[HSE06+D3] C4N4S4 (C2/m): V/N = 16.1 Å^3/atom
[r2SCAN+rVV10] CrVF6 (R-3): formation energy = -3.22 eV/atom
[r²SCAN] CeCrFeB6 (Imm2): largest local moment = 1.61 μ_B, volume magnetization μ0M = 0.00 T, modulus of the electron spin polarization P(EF) = 0.0 %, magnetic energy difference ΔE = E_other − EFM (lowest-energy other order) = -11 meV per magnetic atom
[r2SCAN+U] Sr2AlWO6 (I4/mmm): formation energy = -3.04 eV/atom
[HSE] SrIBr (Pbcm): calculated bandgap = 4.82 eV [lab value: SrIBr (Pnma): optical gap 5.7 eV (78 K)]
[r2SCAN+U] Ba3BiMnF5 (P4/nmm): D_calc = 5.73 g/cm³, energy relative to competing phases = -24 meV atom⁻¹
[r²SCAN] LaTiSbO6 (C2): V/N = 13.4 Å^3/atom
[r²SCAN] sodium hexafluorobismuthate (R-3): D_calc = 4.58 g/cm³, energy relative to competing phases = -79 meV atom⁻¹, E_coh = 3.42 eV/atom